Compound  Space group  Method  Volume [Å³/atom]  experiment
Tl2Te3 (dithallium tritelluride)  C2/c, no. 15  r2SCAN meta-GGA  34.8  Tl2Te3 (Cc): volume 32.91 Å³/atom (diffraction)
ZnCdNa2F6  P21/c, no. 14  r2SCAN meta-GGA  12.7  -
ICl3 (iodine trichloride)  P-1, no. 2  r2SCAN+rVV10  29.6  volume 29.24 Å³/atom (123 K, diffraction)
TlK3Cl4  Pm-3m, no. 221  optB86b-vdW  31.1  -
Ni3Na2S4  Fddd, no. 70  r2SCAN meta-GGA  18.0  -
BaLi2Si3  P6/mmm, no. 191  r2SCAN meta-GGA  18.5  -
LaCs3Cl6  Fm-3m, no. 225  r2SCAN+rVV10  42.5  -
VScC2  P-6m2, no. 187  DFT-LDA  10.2  -
Ti3Rb2O7  R-3m, no. 166  DFT (PBEsol)  16.8  -
BiKOSe  P4/nmm, no. 129  HSE06 hybrid DFT  24.7  -
CsTlTi2O5  Cm  r2SCAN meta-GGA  17.4  -
BaNiTe2  P4/nmm  r2SCAN+rVV10  28.9  -
Na2Si3O7 (sodium trisilicate)  P21/c, no. 14  r2SCAN+rVV10  13.3  -
TiBr2Cl4  P1  r2SCAN+rVV10  31.1  -
RhLaGe3  I4mm, no. 107  r2SCAN meta-GGA  19.9  -
Li2Be3Ge  R-3m  r2SCAN meta-GGA  11.6  -
Bi2Pd2Li3  P-4m2, no. 115  r2SCAN meta-GGA  18.9  -
Bi2Te2S  R-3m  HSE06+D3  29.5  volume 32.29 Å³/atom (diffraction)
La2AcNpO8  P21/m  r2SCAN meta-GGA  16.9  -
AgMoLi2B4  P-6m2, no. 187  r2SCAN+rVV10  10.6  -
Th3Al2C  P4132  r2SCAN meta-GGA  23.3  -
LiAsF6 (lithium hexafluoroarsenate)  Fm-3m, no. 225  r2SCAN+rVV10  12.9  -
Fe2P-type Mn2P  P-62m  r2SCAN meta-GGA  12.4  volume 12.26 Å³/atom (diffraction)
SrPtH4  P4/mmm  r2SCAN meta-GGA  12.9  -